DFT results

We ran DFT-r2SCAN on CsBaCoFeO4 (C2/m, No. 12) and found that its cell volume per atom is 17.2 Å^3/atom.
When SrGeOS2 (P212121, No. 19) is calculated with DFT-r2SCAN, the cell volume per atom is 21.6 Å^3/atom.
We ran DFT-PBE on VCrP (P4/nmm) (no spin) and found that its cell volume per atom is 12.2 Å^3/atom.
When K4MgP2 (R-3m, No. 166) is calculated with DFT-r2SCAN, the cell volume per atom is 36.6 Å^3/atom.
We ran DFT-r2SCAN on Ca2FeO4 (I4/mmm, No. 139) and found that its cell volume per atom is 11.7 Å^3/atom.
Experiment gives CsF (Fm-3m) a volume of 27.11 Å³/atom (diffraction). When CsCl-type cesium fluoride (Pm-3m, No. 221) is calculated with DFT-r2SCAN, the cell volume per atom is 24.0 Å^3/atom.
We ran r2SCAN+D4 on Cl2·H2O (I-4, No. 82) and found that its cell volume per atom is 17.2 Å^3/atom.
When Tl2Ni(PO4)(OH) (P21, No. 4) is calculated with DFT-r2SCAN, the cell volume per atom is 15.4 Å^3/atom.
When Ti5SiSb2 (I4/mcm) is calculated with DFT-r2SCAN, the cell volume per atom is 17.3 Å^3/atom.
We ran DFT-r2SCAN on MgCo3B2 (P6222, No. 180) (non-spin-polarized) and found that its cell volume per atom is 9.6 Å^3/atom.
We ran r2SCAN+rVV10 on Ba3Ge4C2 (Ibam, No. 72) and found that its cell volume per atom is 26.9 Å^3/atom.
We ran DFT-r2SCAN on NpRu2Al (Fm-3m, No. 225) and found that its cell volume per atom is 16.4 Å^3/atom.
In experiments on CdAl2S4 (I-4), the volume is 22.82 Å³/atom (diffraction). When spinel CdAl2S4 (Fd-3m) is calculated with DFT-r2SCAN, the cell volume per atom is 19.5 Å^3/atom.
We ran DFT-r2SCAN on Lu2SeF4 (R-3m) and found that its cell volume per atom is 13.6 Å^3/atom.
We ran DFT-r2SCAN on ordered Sc0.5Ga0.5N (P3m1, No. 156) and found that its cell volume per atom is 11.7 Å^3/atom.
Experimentally, LiTl3Mo2O8 (P63mc) has a volume of 17.64 Å³/atom (298 K, diffraction). When LiTl3Mo2O8 (P63mc, No. 186) is calculated with DFT-r2SCAN, the cell volume per atom is 17.6 Å^3/atom.